At the PBEsol level, rutile magnesium fluoride (P4₂/mnm, No. 136) (biaxially strained by -3.6% in the (001) plane) shows a volume of 10 Å3/atom. As measured, unstrained MgF2 (P42/mnm) has a volume of 10.87 Å³/atom (diffraction).
At the MACE-MPA-0 (machine-learned potential) level, rutile tantalum dioxide (P4₂/mnm, No. 136) (pressurized to 3 GPa) shows a volume of 12 Å3/atom. In the lab, TaO2 (I41/a) at ambient pressure shows a volume of 11.31 Å³/atom (diffraction).
At the non-SCC DFTB (tight binding) level, α-cristobalite SiO2 (P43212) shows a volume of 14 Å3/atom. Experimentally, it has a volume of 14.11 Å³/atom (10 K, diffraction).
According to PBE+U, Gd₄Zn₅Ge₆ (Cmc2₁, No. 36) has a volume of 21 Å3/atom. Experimentally, it has a volume of 20.38 Å³/atom (diffraction).
According to PET-OMat-S (machine-learned potential), Lu2MnAlO6 (P4/mmm) has a volume of 11 Å3/atom.
According to GFN1-xTB (tight binding), Mo4SeS7 (Cm) (remark: doubtful: it relaxed to a cell whose proportions differ from the given one's by over 8%) has a volume of 18 Å3/atom.
At the PBE level, W3MoO12 (P4) (+1% uniaxial strain along [001]) shows a volume of 14 Å3/atom.
According to PET-OMat-S (machine-learned potential), La₃YO₆ (Cm, No. 8) has a volume of 16 Å3/atom.